At the r²SCAN level, NaGdTiO4 (P4/nmm) shows an average volume per atom of 12.5 Å3/atom. At the HSE06 level, ytterbium vanadium oxide (Yb2VO4) (P4_2/ncm) shows an average volume per atom of 12.3 Å3/atom. According to r²SCAN, scandium boride (ScB) (Pm-3m) has an average volume per atom of 13.0 Å3/atom. According to GGA-PBE, Al4Si2C5 (R-3m) has an average volume per atom of 11.2 Å3/atom. According to r2SCAN+rVV10, TlInI2 (Amm2) has an average volume per atom of 37.3 Å3/atom. According to r2SCAN+U, barium chromium fluoride (BaCr2F12) (R-3) has an average volume per atom of 14.5 Å3/atom. At the r²SCAN level, Cs4P2O7 (Cm) shows an average volume per atom of 20.4 Å3/atom. At the GGA-PBEsol level, palladium rhodium oxide (PdRhO4) (Cmmm) shows an average volume per atom of 10.5 Å3/atom. According to r²SCAN, thulium copper antimonide (Tm2CuSb4) (P-4m2) has an average volume per atom of 24.5 Å3/atom. At the r²SCAN level, niobium fluoride (Nb2F9) (P1) shows an average volume per atom of 14.2 Å3/atom. At the r2SCANh level, NaBaVO4 (P3) shows an average volume per atom of 15.1 Å3/atom. At the r²SCAN level, Ba12Ni2Sn5 (P3) (no spin) shows an average volume per atom of 40.9 Å3/atom. According to r2SCAN+rVV10, osmium tantalum selenide (OsTa5Se3) (Pmmn) has an average volume per atom of 18.6 Å3/atom. At the GGA-PBE level, Eu2O6S (C2/c) shows an average volume per atom of 12.9 Å3/atom. Measurements on it find a volume of 12.36 Å³/atom (diffraction). According to r²SCAN, lithium iron sulfide (Li5Fe3S6) (Cm) has an average volume per atom of 17.8 Å3/atom. At the r²SCAN level, MgC2O4 (P2_1/c) shows an average volume per atom of 10.1 Å3/atom. According to r2SCAN+U, GaCrF6 (R-3) has an average volume per atom of 11.6 Å3/atom. At the r2SCAN+rVV10 level, SrBa2I3Br3 (P-6) shows an average volume per atom of 35.5 Å3/atom. According to GGA-PBE, intermetallic Ir3Sn7 (Im-3m) has an average volume per atom of 21.5 Å3/atom. As measured, it has a volume of 20.45 Å³/atom (diffraction). According to r²SCAN, intermetallic Rh13Cu2 (I4/mmm) has an average volume per atom of 13.4 Å3/atom. At the r²SCAN level, sodium iron oxide (Na2FeO3) (C2/c) shows an average volume per atom of 12.7 Å3/atom. According to r2SCAN+rVV10, cesium lithium mercury sulfide (CsLiHgS2) (Cmme) has an average volume per atom of 25.4 Å3/atom. At the r2SCAN+rVV10 level, rubidium thallium chloride (RbTl4Cl5) (P2_1) (non-spin-polarized) shows an average volume per atom of 31.2 Å3/atom. At the r2SCAN+U level, lanthanum iron oxide (La3Fe4O12) (Pmm2) shows an average volume per atom of 12.0 Å3/atom. At the r²SCAN level, Cs3InSn4 (Cmcm) shows an average volume per atom of 49.2 Å3/atom. At the r2SCAN+U level, LiV3O4 (C2/m) shows an average volume per atom of 9.3 Å3/atom. At the r2SCAN+rVV10 level, Cs3ScBr6 (Fm-3m) shows an average volume per atom of 42.0 Å3/atom. According to r²SCAN, vanadium chromium carbide (V4CrC4) (I4/m) has an average volume per atom of 9.9 Å3/atom. According to GGA-PBE, FeCa2O3Cl (P4/nmm) has an average volume per atom of 15.1 Å3/atom. In the lab, it shows a volume of 14.44 Å³/atom (diffraction). At the r2SCAN+U level, Mn2CrF6 (P21/c) shows an average volume per atom of 13.0 Å3/atom. At the r2SCAN+U level, KVO(PO4) (Pna21) shows an average volume per atom of 13.3 Å3/atom. In the lab, it shows a volume of 13.35 Å³/atom (diffraction). According to r²SCAN, neptunium manganese silicide (NpMn2Si2) (I4/mmm) has an average volume per atom of 17.0 Å3/atom.